Cu2LaNaSb2 in P-6m2 / r²SCAN / volume: 25.0 Å³/atom
ThCaSe2 in R3m / r²SCAN / volume: 26.4 Å³/atom
BeKAs in C2/m / r²SCAN / volume: 24.4 Å³/atom
tetragonal BiOBr in P4/nmm / HSE06+D3 / volume: 20.0 Å³/atom; vs experiment: volume 20.64 Å³/atom (diffraction)
LaPo in P-6m2 / r2SCAN+rVV10 / volume: 36.5 Å³/atom
InHgY3Cl12 in C2/m / r2SCAN+rVV10 / volume: 24.9 Å³/atom
Bi2YLi3 in P-3m1 / r²SCAN / volume: 22.7 Å³/atom
Nb6SnBi in Pm-3 / GGA-PBEsol / volume: 18.4 Å³/atom
SnLi4Sb3 in P4/mmm / r2SCAN+rVV10 / volume: 21.2 Å³/atom
infinite-layer PdLaO2 / r²SCAN / volume: 14.3 Å³/atom
MoW2Rb6O12 in Fddd / r²SCAN / volume: 21.9 Å³/atom
La7RuPt2 in Cmc21 / GGA-PBEsol / volume: 28.4 Å³/atom
InPb2Te3 in P-3m1 / r2SCAN+rVV10 / volume: 32.5 Å³/atom
K2Ca3Si3O10 in C2/c / r²SCAN / volume: 13.2 Å³/atom
Sr3O5 in I4/mmm / r²SCAN / volume: 15.1 Å³/atom
Cd2Pd2Sr in P4/nmm / r²SCAN / volume: 22.9 Å³/atom